First-principles data

orthorhombic Ti2Cu3Al in Cmmm by HSE12s (remark: doubtful: it relaxed to a cell whose proportions differ from the given one's by over 8%) => theoretical band gap 0.0 eV
CuSbF6 in Fm-3m by HSE06 (remark: doubtful) => theoretical band gap 0.3 eV
tetragonal Ca2MgHgAs4 in I-4m2, on the lattice of Ba2MgHgAs4 by AM05 => theoretical band gap 0.0 eV
monoclinic B6As5Sb in Cm, +1% biaxial strain in the (001) plane by HSE06 => theoretical band gap 1.5 eV
tetragonal calcium metaantimonate in P4/mmm by PBEsol => theoretical band gap 0.0 eV [experimental value: CaSb2O6 (P-31m): band gap = 5.0 eV (powder, optical)]
monoclinic HfTaNb2S8 in C2/m, +3% biaxial strain in the (100) plane, other dimensions held by HSE06+D3(BJ) => theoretical band gap 0.0 eV
tetragonal CsAgBr2Cl in I4/mmm by r²SCAN0 (remark: doubtful) => theoretical band gap 0.3 eV
rhombohedral CaFeSb2O6 in R3 by AK13 => theoretical band gap 0.5 eV
tetragonal MgPt2Al in P4/mmm, -0.5% uniaxial strain along [001] by HSE06 => theoretical band gap 0.0 eV
tetragonal ZrNbSi2P2 in P4mm by M06-SX => theoretical band gap 0.0 eV
orthorhombic Mg3ZnO4 in Pmmm, -1% biaxial strain in the (100) plane by HSE06@PBE => theoretical band gap 5.0 eV
orthorhombic CaSnBi2O8 in Cmm2 by r²SCAN (remark: doubtful: the gap is so narrow that the bands may be crossed or inverted) => theoretical band gap 0.1 eV
delta-tungsten mononitride in P-6m2, +1.5% uniaxial strain along [0001] by LDA => theoretical band gap 0.0 eV
tetragonal Ru3PtNiAl5 in P4mm, +4.5% shear strain between [001] and [100] by HSEsol+SOC => theoretical band gap 0.0 eV
rhombohedral elemental silicon in R-3m by r²SCAN+SOC => theoretical band gap 0.0 eV [experimental value: Si (diamond structure, Fd-3m): band gap = 1.12 eV]
V4RhPt in F-43m, +3.6% biaxial strain in the (001) plane by PBEsol => theoretical band gap 0.0 eV
C4H6Cl10Ge4 in P-1, -1% uniaxial strain along [010] by rVV10 => theoretical band gap 3.4 eV
Sc6CuAuAl4 in I4/mmm by r²SCAN+rVV10 => theoretical band gap 0.0 eV
antiperovskite Ti3AlC by PBEsol => theoretical band gap 0.0 eV
orthorhombic HgGeTe in Pmn21 by LDA => theoretical band gap 0.0 eV
tetragonal NaLiBeGeSe4 in I-4, -1% uniaxial strain along [001] by SCAN0 => theoretical band gap 3.9 eV
orthorhombic PbCu3O2Se2 in Fmm2 by HSE06 => theoretical band gap 0.0 eV
Cr4ZrSe8 in P-3m1, on the lattice of Cr4TiSe8 by HSE06 => theoretical band gap 0.0 eV
orthorhombic Al3Ga4N4P3 in Imm2 by HSE06 => theoretical band gap 0.7 eV